First-principles data

With r2SCAN+U, we obtain for Cs₈Fe₈SnGe₁₅O₄₈ (#1) (remark: the magnetic order is undecided) a site magnetic moment (max.) of 3.81 μB, a magnetization of 0.00 T and an energy of the lowest non-ferromagnetic order relative to the ferromagnetic state of -3 meV per magnetic atom.
Calculations on RhCuAl2 (Cmme) with DFT (r2SCAN) yield a net magnetization of 0.00 Bohr magnetons per atom.
Calculations on CdZn₃Be₄Se₈ (#6) with DFT (r2SCAN) yield a V/N of 20.5 Å³/atom.
Calculations on HgPtO₂ (#14) with DFT (r2SCAN) yield a rigidity modulus of 26 GPa and a Young's modulus of elasticity of 72 GPa.
With r2SCAN+rVV10, we obtain for the (10-14) surface of LaPaC2 (R-3m) an electron work function of 2.75 eV.
With DFT (r2SCAN), we obtain for Ta₂₂TlGa₅SnC₁₆ (#160) a Wulff shape elongation of 1, an ECS flatness of 6.9, a percentage of total facet area from the dominant form in the equilibrium morphology of 78 %, an average surface energy of the equilibrium crystal shape of 0.79 J m-2, a ΔE_f (5 nm particle) of -0.459 eV per atom and a sphericity of the Wulff shape of 0.53.
Calculations on RbCr₃O₅ (#11) with DFT (r2SCAN) yield a density ρ of 5.06 g/cc, an E_hull (compound itself excluded from the hull) of -25 meV/atom and a cohesive energy of 5.12 eV per atom.
Calculations on the (10-10) facet of LaO(NO₃) (#189) with DFT (r2SCAN) yield a semilocal ionisation potential IP = E_vac − E_V of 6.92 eV and an electron affinity χ from a semilocal functional of 4.69 eV.
Calculations on the CdSnP₂ chalcopyrite(1 1 6) surface with DFT (r2SCAN) yield a specific surface energy of 0.74 J m-2.
Calculations on LiMg2Cd2AlTe6 (C222) with HSE06+D3 yield a heat of formation of -0.74 eV per atom.
With PBE0, we obtain for GdY₇Si₈O₂₈ (#1) a theoretical band gap E_g of 7.80 eV.
Calculations on Fe₃(BO₃)₂ (#58) with r2SCAN+U yield a site magnetic moment (max.) of 3.50 μB, a magnetization of 0.00 T and an energy of the lowest non-ferromagnetic order relative to the ferromagnetic state of -12 meV per magnetic atom.
With DFT (r2SCAN), we obtain for interstitial H in TaCoGe (F-43m) (remark: in a cell of 12 atoms) a ΔV_rel(H_i) of 2.9 Å³.
In the lab, MgGeO3 (phase not stated) shows a formation enthalpy of -1208.3 kJ/mol (298 K). With HSEsol, we obtain for MgGeO3 (R3c) a heat of formation of -2.24 eV per atom.
Calculations on MgPH (#5) with hybrid DFT (HSE06) yield a hole Fermi surface complexity factor (HSE06) of 3.8, a smallest principal hole effective mass (HSE06) of 0.48 m₀, a HSE06 minimum direct VB1–VB2 splitting near the VBM of 0.04 eV, an assured hole complexity factor calculated with the HSE06 hybrid functional of 3.8 and an assured hole density-of-states effective mass (HSE06) of 2.06 m₀.
With DFT (r2SCAN), we obtain for WNiPt (#40) a K_0 of 296 GPa.
With DFT (r2SCAN), we obtain for K₈Sr₈BiV₇O₃₂ (#1) a V/N of 15.7 Å³/atom.
With DFT (r2SCAN), we obtain for Ti₃Au₄C₂ (#194) a V/N of 14.7 Å³/atom.
With DFT (r2SCAN), we obtain for NbO(PO₄) (#19) a heat of formation of -2.69 eV per atom.
With DFT (r2SCAN), we obtain for BaNbF₇ (#205) a V/N of 13.5 Å³/atom.
Calculations on Sr₂BeSiF₂ (#194) with r2SCAN+rVV10 yield a net magnetization of 0.00 Bohr magnetons per atom.
Calculations on Hg₂GaSn (#122) with r2SCAN+rVV10 yield a V/N of 23.7 Å³/atom.
With DFT (r2SCAN), we obtain for Ni₂Pt (#63) a K_0 of 229 GPa.
Calculations on LiCaAlP₂ (#10) with DFT (r2SCAN) yield a net magnetization of 0.00 Bohr magnetons per atom.
In the lab, SiC (4H, P63mc) shows a hole mass of 1 m_e (density-of-states). With DFT (r2SCAN), we obtain for SiC (#61) a CB to CB+1 separation ΔE at the CBM k-point of 0.56 eV, a minimum VB1–VB2 splitting over states near the VBM of 0.16 eV, a hole effective mass in the lightest direction of 0.51 m₀, a highest hole effective mass in any crystal direction of 1.44 m₀, a depth of the highest opposite-spin valence state below the valence band maximum of 0.00 eV and a vertical energy spacing from the valence band edge to the next band below of 0.22 eV.
With r2SCAN+rVV10, we obtain for Cs2TlBiSe3 (P213) a Wulff shape elongation of 1, an ECS flatness of 1, a percentage of total facet area from the dominant form in the equilibrium morphology of 43 %, an average surface energy of the equilibrium crystal shape of 0.30 J m-2, a ΔE_f (5 nm particle) of -0.838 eV per atom and a sphericity of the Wulff shape of 0.94.
With hybrid DFT (HSE06), we obtain for Li₂SO₄ (#227) a theoretical minimum direct band gap of 7.62 eV.
With DFT (r2SCAN), we obtain for the TaNb₂MoIr₂Pt₆(0 0 1) surface (#25) a specific surface energy of 2.30 J m-2.
With r2SCAN+rVV10, we obtain for Cu₁₆Cd₈Sn₇TcTe₂₄Se₈ (#8) a heat of formation of -0.26 eV per atom.
Calculations on Ba₁₂Zn₁₂ZrTiS₂₈ (#87) with HSEsol yield a heat of formation of -1.67 eV per atom.
With DFT (r2SCAN), we obtain for the Lu₂Sc₄WN₈(1 3 0) surface (#44) a specific surface energy of 1.86 J m-2.
In experiments on CsAlMo2O8 (P-3m1), the volume is 17.87 Å³/atom (diffraction). Calculations on CsAlMo₂O₈ (#164) with r2SCAN+rVV10 yield a V/N of 17.6 Å³/atom.